Formula & Space group & System & Theory & Remark & Result & experiment \\
\hline
Si3Sr2 & Cmcm & +2.4% biaxial strain in (001), no Poisson relaxation & r2SCAN & - & density of states within about 0.2 eV of the Fermi level 0.445 states/eV per atom; energy relative to the unstrained cell 10.29 meV/atom; mean in-plane stress, positive in tension 2.667 GPa & - \\
Co2FeMnPt4 & Pmm2 & - & SevenNet-0 (machine-learned potential) & - & lowest optical phonon at the zone centre (negative if imaginary) 49.58 cm⁻¹ & - \\
Hf2InO6Rb & P4/mmm & - & PBEsol & without LO-TO splitting & highest zone-center phonon frequency 688 cm-1 & - \\
La2SbSe & Fd-3m & - & HSE06 & doubtful: it includes the strain energy of another functional's geometry & formation energy -1.87 eV/atom & - \\
YScAl4 & Pmma & - & r2SCAN & - & volume 19.1 Å³/atom & - \\
CoFeHfSi & P4222 & - & PBEsol & - & density 10.54 g/cm³; mean distance to the nearest neighbour 2.476 Å; lattice constant a 5.926 Å; lattice constant c 5.767 Å; mean distance from the Hf site to its first shell of neighbours 2.697 Å & - \\
Ag2Cu3NiSn6 & P3m1 & - & r2SCAN & - & density 8.250 g/cm³; mean distance to the nearest neighbour 2.625 Å; lattice constant a 4.151 Å; lattice constant c 15.88 Å; mean distance from the Ni site to its 8 nearest neighbours 2.620 Å & - \\
AlPt2Ti & Fm-3m & - & HSEsol & - & volume 14.8 Å³/atom & - \\
RuGaCl6 & R-3 & +3% biaxial strain in the (0001) plane & HSE06 & - & largest spin moment on one atom 0.812 μB; energy relative to the unstrained cell 6.773 meV/atom; mean in-plane stress, positive in tension 1.611 GPa & - \\
CuO6SeSr2 & I4/m & - & r2SCAN & - & net magnetic moment 0.10 μB/atom & - \\
C4H10O & P1 & under 3 GPa pressure & DD-PBE0 & - & calculated smallest direct gap 10.11 eV & - \\
Y6Ga2O & Fm-3m & - & MACE-MPA-0 (machine-learned potential) & - & volume 24.1 Å³/atom & - \\
MnPd6Ti & P4/mmm & - & BEEF-vdW & - & density of states within about 0.2 eV of the Fermi level 0.777 states/eV per atom; spin polarisation near the Fermi level 2.74 %; largest spin moment on one atom 4.079 μB & - \\
C6H4ClNO & P21 & - & HSE06+D3(BJ) & - & calculated smallest direct gap 2.167 eV & - \\
SeSn2Te3Zn2 & R-3m & - & PET-OMAD-S (machine-learned potential) & - & formation energy -0.25 eV/atom & - \\
C38H40Cl6N6O2S2 & P-1 & under 2 GPa pressure & HSE06+D3(BJ) & - & calculated band gap 1.01 eV & - \\
Hg2Cd4S3Se3 & P3m1 & on the lattice of Hg2Zn4S3Se3 & r2SCAN & - & hole mass (harmonic mean over directions) 0.216 m_e & - \\
AlCu4Ga2InPd4Zr4 & I-42m & - & PBEsol & - & density of states within about 0.4 eV of the Fermi level 0.413 states/eV per atom & - \\
FeIr6Cu & P4/mmm & - & PBEsol & - & longitudinal speed of sound in a polycrystal 4.772 km/s; transverse speed of sound in a polycrystal 2.886 km/s; elastic Debye temperature 399.4 K & - \\
Ti3GaC & Pm-3m & - & PBEsol & - & density of states within about 0.2 eV of the Fermi level 0.606 states/eV per atom; shear modulus (Hill average) 105.5 GPa; Young's modulus (Hill average) 260.9 GPa; elastic constant C11 356.5 GPa; elastic constant C12 69.98 GPa; elastic constant C44 85.74 GPa & - \\
PdS6Ta2 & C2/m & under biaxial strain of +1% in the (100) plane & HSE06+D3(BJ) & - & calculated smallest direct gap 0.787 eV; energy relative to the unstrained cell 1.970 meV/atom; mean in-plane stress, positive in tension 1.704 GPa & - \\
HHgOF & Pmn21 & - & r2SCAN-L & doubtful: it includes the strain energy of another functional's geometry & formation energy -1.06 eV/atom & - \\
Cu3In2Bi & Amm2 & at 10 GPa & r2SCAN & - & volume 17.4 Å³/atom & - \\
AgSbSr & P-6m2 & using the BaAgSb cell parameters & vdW-DF3-opt2 & - & density of states within about 0.2 eV of the Fermi level 0.159 states/eV per atom & - \\
Zn6S2Se3Te & Pm & - & rSCAN & - & mean electron effective mass 0.15 m_e & - \\
ZrTi4Co & P4/mmm & - & LDA (VWN) & - & density of states within about 0.2 eV of the Fermi level 1.129 states/eV per atom; largest spin moment on one atom 0.000 μB & - \\
AlNiRh & P3m1 & - & r2SCAN & doubtful & shear modulus (Hill average) 91.23 GPa; Young's modulus (Hill average) 233.2 GPa; elastic constant C11 300.9 GPa; elastic constant C12 117.5 GPa; elastic constant C13 96.74 GPa; elastic constant C33 352.6 GPa & - \\
Au & - & - & MACE-MPA-0 (machine-learned potential) & - & shear modulus (Hill average) 19.48 GPa; Young's modulus (Hill average) 55.76 GPa; elastic constant C11 151.0 GPa; elastic constant C12 127.3 GPa; elastic constant C44 27.16 GPa; Poisson's ratio (Hill average) 0.431 & shear modulus = 27 GPa (fcc), Young's modulus = 82.7 GPa (fcc), C11 = 186 GPa (fcc, single crystal, 298 K), C12 = 163.1 GPa (fcc, 300 K), C44 = 41.95 GPa (single crystal, 293 K, adiabatic), Poisson's ratio = 0.42 (hard drawn) \\
CoNiRe6 & P-6m2 & - & PBEsol & - & density of states within about 0.2 eV of the Fermi level 0.807 states/eV per atom & - \\
tetragonal NbO4Y & I41/a & - & r2SCAN-L & - & volume 12.4 Å³/atom & NbO4Y (C2/c): volume = 12.22 Å³/atom (diffraction) \\
Co2Fe3Ni3Pt4 & P2/m & - & PBEsol+DMFT & - & largest lasting moment of a d shell in the paramagnet 2.609 μB; largest instantaneous moment of a d shell 2.826 μB & - \\
As2W & Cmc21 & - & r2SCAN & - & density of states within about 0.2 eV of the Fermi level 0.180 states/eV per atom; energy relative to the C2/m structure 51.47 meV/atom & - \\